Simulation summary

At the DFT-HSE06 level, Nb₄O₉(O₂) [P1] shows a calculated band gap of 3.56 eV. According to r2SCAN+U, CsRb₃Mg₂V₂F₁₂ [P6₃/mmc] has a calculated smallest valence-to-conduction band separation at the same k-point of 3.19 eV. According to DFT-HSE06, the gallium aluminum oxide GaAlO₃ [P2₁/c] has a net magnetization of 0.00 μB/atom. According to DFT-r2SCAN, SrYMgTaO₆ [P2₁] (remark: with a line 87% as strong at 340 cm⁻¹) has a phonon frequency with the largest IR intensity of 280 1/cm. According to DFT-r2SCAN, the (104) surface of intermetallic RuPt [P4/mmm] has an E_surf of 2.20 J m⁻². At the the study of a defect (r2SCAN+rVV10, along one configuration coordinate) level, a palladium-on-silver substitution (Pd_Ag) in LiAgCdSiS₄ [I4̄] shows a room-temperature spectral width of the acceptor emission of 0.40 eV and a defect Huang-Rhys factor S of 17.3. At the DFT-r2SCAN level, the (011̄) surface of nickel vanadium oxide NiV₃O₉ [P1̄] shows a H₂O adsorption energy at a metal or metalloid cation site of -1.14 eV, a NH₃ adsorption energy at a metal or metalloid cation site of -1.52 eV and a relative energy of adsorption ΔE_ad(H₂O) − ΔE_ad(NH₃) at a surface metal or metalloid ion of 0.38 eV. According to DFT-HSE06, Na2SrTeI2 [P4/nmm] has a calculated band gap of 2.55 eV. At the r2SCAN+rVV10 level, the (101) surface of CsCdZn₃Ga₃Al₂Te₃Se₉ [P1] shows an E_surf of 0.54 J m⁻². According to r2SCAN+rVV10, the calcium yttrium telluride CaY₂Te₄ [Pnma] has an enthalpy of formation of -1.57 eV per atom. According to DFT-r2SCAN, TiVO4 [Cmmm] has an enthalpy of formation of -2.94 eV per atom. According to DFT-r2SCAN, the magnesium cadmium oxide Mg₄CdO₅ [I4/m] has a density of 4.75 g cm⁻³, an energy above the convex hull of competing phases of 72 meV atom⁻¹ and an E_coh of 4.77 eV per atom. According to DFT-r2SCAN, the lanthanum copper phosphide LaCu₄P₃ [P4/nmm] has an elastic shear modulus of 59 GPa and an E-modulus of 151 GPa. According to DFT-r2SCAN, the titanium silicide Ti₃Si [P4₂/n] has an enthalpy of formation of -0.53 eV per atom. As measured, Ni0.5Pt0.5 (alloy, Fm-3m) has an ordered moment of 0.28 μB (for Ni, magnetic diffuse neutron scattering) and a saturation moment per atom of 0.22 μB (average moment per atom). At the DFT-r2SCAN level, intermetallic NiPt [Pm] (remark: the magnetic order is undecided) shows a highest magnetic moment on any atom of 1.07 Bohr magnetons, a saturation magnetic polarisation J_s of 0.53 T, an abs(P(E_F)) of 43 % and an E(lowest non-FM order) − E(FM) of 0.0 meV per magnetic atom. At the r2SCAN+rVV10 level, LiAl₇As₆S₂ [P4̄m2] shows an enthalpy of formation of -0.80 eV per atom. At the DFT-r2SCAN level, K2Si2O5 [P21/c] shows a flatness of the minimum-surface-energy crystal shape of 2.62, a dominant facet family's share of the equilibrium crystal shape (ECS) area of 58 %, a weighted surface energy γ̄ (Wulff shape) of 0.51 J m⁻², a formation energy E_f of 5 nm NPs of -2.657 eV per atom and an equilibrium morphology sphericity of 0.75. At the r2SCAN+rVV10 level, the cesium gold iodide Cs₄AuI₃ [P4/mmm] shows an average volume per atom of 44.7 Å^3/atom. At the DFT-r2SCAN level, the (001) surface of Sr2CoVAsO3 [P4/nmm] (slab: large) shows an E_ad of H using r²SCAN of 0.47 eV. At the DFT-r2SCAN level, the sodium silver copper oxide Na₂Ag₅CuO₈ [P4̄m2] shows an enthalpy of formation of -0.58 eV per atom. According to DFT-r2SCAN, the cadmium beryllium sulfide Cd₄BeS₅ [I4̄] has an average volume per atom of 22.6 Å^3/atom. According to DFT-r2SCAN, Sr₂₃CdSi₈O₄₀ [P4] has a density of 4.74 g cm⁻³, an energy above the convex hull of competing phases of 18 meV atom⁻¹ and an E_coh of 5.84 eV per atom. At the r2SCANh level, the titanium tin molybdenum oxide Ti₁₅Sn₄MoO₄₀ [P1] shows a net magnetization of 0.00 μB/atom. At the r2SCAN+rVV10 level, GdPd₁₅SbSe₃₁ [P1] (remark: the magnetic order is undecided) shows a net magnetization of 0.15 μB/atom.